Ta<sub>4</sub>Tl<sub>2</sub>O<sub>11</sub> in C2/c, N replacing O | r2SCAN, against HSE06's band edges | donor level below the CBM 2.54 eV
aluminium arsenate in I4<sub>1</sub>md | r2SCAN+rVV10 | electron density-of-states effective mass 0.35 m_e | m*<sub>DOS</sub>,h 1.40 m_e | minimum interband spacing to the next-higher band over near-edge electron states 2.82 eV | smallest principal value of the conduction-band effective mass tensor 0.33 m_e | m*<sub>e</sub> along the heaviest axis 0.37 m_e | splitting between the spin-up and spin-down conduction band minima 0.00 eV
Heusler AlMnNi<sub>2</sub> | DFT-r2SCAN | magnetization M 1.20 μB per atom
tribasic magnesium phosphate in Cmce | DFT-HSE06 | calculated bandgap 7.02 eV
Co<sub>2</sub>LaB<sub>2</sub> (105) surface in I4/mmm, NSP calculation | r2SCAN+rVV10 | E<sub>surf</sub> 2.20 J m-2
CuBaSeF in P4/nmm | DFT-HSE06 | mean atomic volume 20.7 Å3/atom
Ga3AsS3 in P2221, carriers: holes | DFT-HSE06 | m<sub>h</sub>* in the lightest direction (HSE06) 0.56 m_e | m<sub>h</sub>* in the heaviest direction (HSE06) 1.17 m_e | assured DOS mass m<sub>d</sub>* for holes from HSE06 0.76 m_e | p-type Fermi surface complexity factor calculated with the HSE06 hybrid functional 0.9 | assured hole Fermi surface complexity factor (HSE06) 0.9 | min[E<sub>VB1</sub>(k) − E<sub>VB2</sub>(k)] for the top two valence bands near the VBM (HSE06) 0.03 eV
Nb<sub>6</sub>Zr<sub>12</sub>Hf<sub>8</sub>CaN<sub>27</sub> in Fm-3m | DFT-r2SCAN | mean atomic volume 11.7 Å3/atom
Ca<sub>4</sub>CN<sub>4</sub> (100) surface in Pnma | r2SCAN+rVV10 | E<sub>surf</sub> 0.88 J m-2
CoO in R-3m | DFT-r2SCAN (remark: the magnetic order is undecided) | largest atom-resolved magnetic moment 1.93 Bohr magnetons | saturation magnetization 0.60 T | magnitude of the spin polarisation of the Fermi-level density of states 100 % [experimental value: CoO (Fm-3m): ordered moment = 3.8 μB (for Co, bulk)]
N-apatite Dy<sub>5</sub>Si<sub>3</sub>O<sub>12</sub>N | a learned potential, on slabs that it relaxed and DFT didn't | area-weighted surface energy of the Wulff shape (MLIP-relaxed slabs, no DFT relaxation) 1.29 J m-2 | area fraction of the dominant facet family in the Wulff shape (MLIP-relaxed slabs, no DFT relaxation) 71 % | flatness of the equilibrium crystal shape from slabs relaxed with a machine-learning potential rather than DFT 1.54 | elongation of the Wulff construction from slabs optimized with a machine learning interatomic potential but not with DFT 1 | equilibrium morphology sphericity (slabs optimised by ML potential, not by DFT) 0.91
HgLi<sub>2</sub>GeTe<sub>4</sub> in I-42m | r2SCAN+rVV10 | D<sub>calc</sub> 5.43 g/cm³ | energy relative to competing phases 18 meV atom⁻¹ | cohesive energy E<sub>c</sub> 2.75 eV per atom
SnAuAg<sub>2</sub> (010) surface in Pmmn, slab: large | RPBE (remark: relaxed again to a volume 11% larger than its try's) | RPBE ΔE<sub>ads</sub>(*S) -0.09 eV
Mg<sub>10</sub>Sb<sub>2</sub>Te<sub>7</sub> (130) surface in Imm2 | r2SCAN+rVV10 (remark: perhaps lowered by a distortion) | E<sub>surf</sub> 0.54 J m-2
Ag<sub>9</sub>Sr<sub>3</sub>S<sub>8</sub> in Pc | DFT-r2SCAN | formation enthalpy -0.78 eV per atom
ZnPdCaSi<sub>2</sub> (112) surface in I-4m2 | DFT-r2SCAN | electron work function 4.28 eV
magnesium sulphate in I-4 | DFT-r2SCAN | compression modulus 12 GPa [experimental value: MgSO4 (Cmcm): bulk modulus = 64.11 GPa (neutron powder diffraction to 6.4 GPa at room temperature)]
Ta<sub>3</sub>Bi<sub>7</sub>O<sub>18</sub> in C2/m | DFT-r2SCAN | magnetization M 0.00 μB per atom
AlMnBaNaS<sub>4</sub> in I-4 | DFT-HSE06 | calculated min. direct gap 3.40 eV | calculated E<sub>g</sub> (with SOC) 3.40 eV | D<sub>calc</sub> 3.20 g/cm³ | energy relative to competing phases 22 meV atom⁻¹
Ba<sub>13</sub>Ra<sub>3</sub>O<sub>16</sub> in Im-3m | DFT-r2SCAN | D<sub>calc</sub> 6.49 g/cm³ | energy relative to competing phases 6 meV atom⁻¹ | cohesive energy E<sub>c</sub> 5.10 eV per atom
Pd<sub>2</sub>Rb in Fd-3m | DFT-PBEsol | shear elastic modulus 34 GPa | Young modulus 89 GPa
BeZn2Si3As6 in Pna21, (010) surface | DFT-r2SCAN | E<sub>surf</sub> 0.70 J m-2
ordered Ge<sub>0.125</sub>Si<sub>0.875</sub>C (11-20) surface in P3m1 | DFT-r2SCAN | E<sub>surf</sub> 2.75 J m-2
BiLaOSe<sub>2</sub> in P4/nmm | optB86b-vdW | magnetization M 0.00 μB per atom
orthorhombic lanthanum titanium trioxide in Pnma | DFT-r2SCAN | largest atom-resolved magnetic moment 0.55 Bohr magnetons | saturation magnetization 0.00 T | energy gain of the FM state over the most stable alternative spin configuration -14 meV per magnetic atom [experimental value: ordered moment = 0.46 μB (orthorhombically distorted perovskite, for Ti, neutron scattering); LaTiO3 (phase not stated): saturation moment per atom = 0.0014 μB (4.2 K, weak ferromagnet)]
ScLuP<sub>2</sub> in P4/mmm | DFT-r2SCAN | D<sub>calc</sub> 5.87 g/cm³ | energy relative to competing phases 16 meV atom⁻¹ | cohesive energy E<sub>c</sub> 5.51 eV per atom | density of states at the Fermi energy 0.10 per eV per atom
AgLa<sub>4</sub>NaO<sub>8</sub> in Cmmm, NSP calculation | DFT-r2SCAN | formation enthalpy -2.91 eV per atom
epsilon1-copper germanide (001) surface in Pmmn, sites: 1 | RPA, on RPBE's structures | E<sub>ads</sub>(S) from the RPA -1.14 eV
ordered Mg<sub>0.75</sub>Zn<sub>0.25</sub>Se in I-42m | r2SCAN+rVV10 | magnetization M 0.00 μB per atom
Rh<sub>3</sub>SbTe<sub>2</sub> in Cmcm | r2SCAN+rVV10 | compression modulus 147 GPa
Sc2Co3Ga in P-3m1 | DFT-r2SCAN | magnetization M 0.00 μB per atom
Fe<sub>2</sub>O<sub>13</sub>N<sub>4</sub> in C2/c | r2SCAN+U+rVV10 | calculated min. direct gap 2.07 eV